First-principles data

Crystal & Symmetry & Case & Theory & Cell volume per atom [Å³/atom] & experiment \\
\hline
orthorhombic NiCdGa4Bi4 & C222, no. 21 & under an applied pressure of 1.5 GPa & PBEsol & 23.3 & - \\
Nb2AlC MAX phase & P63/mmc & at 3 GPa & MACE-MPA-0 (machine-learned potential) & 14.5 & - \\
orthorhombic SiGe & Pmm2, no. 25 & under biaxial strain of +1.6% in the (001) plane & PET-OMat-S (machine-learned potential) & 22.4 & - \\
rhombohedral AgCu2Al & R3m, no. 160 & under an applied pressure of 3 GPa & EAM (force field) & 14.1 & - \\
tetragonal YTaO4 & P-4m2, no. 115 & under an applied pressure of 12 GPa & PET-OMAD-S (machine-learned potential) & 10.6 & YTaO4 (P2/c) at ambient pressure: volume 12.25 Å³/atom (diffraction) \\
β-cristobalite SiO2 & Fd-3m, no. 227 & uniaxial strain ε = +2.4% along [001] & PBE & 17.7 & unstrained SiO2 (Fd-3m): volume 15.04 Å³/atom (diffraction) \\
Ti2CN & Pmm2 & - & PET-OMat-S (machine-learned potential) & 10.3 & - \\
O3-NaScO2 & - & uniaxial strain ε = +1.2% along [0001] & PET-MAD-S 1.6+D3(BJ) (machine-learned potential) & 11.5 & unstrained NaScO2 (R-3m): volume 11.77 Å³/atom (diffraction) \\
TaNb3Bi4 & Pmm2 & - & MS2 & 22.4 & - \\
hexagonal CoNb3S6 & P6_322, no. 182 & under biaxial strain of +1.5% in the (0001) plane & PBEsol & 16.3 & - \\
zeta phase FeZn13 & - & - & PBEsol & 13.8 & volume 14.66 Å³/atom (293 K, diffraction) \\
Heusler MnNi2Sn & Fm-3m, no. 225 & uniaxial strain ε = +2% along [110] & MACE-MPA-0 (machine-learned potential) & 14.0 & unstrained MnNi2Sn (Fm-3m): volume 13.91 Å³/atom (diffraction) \\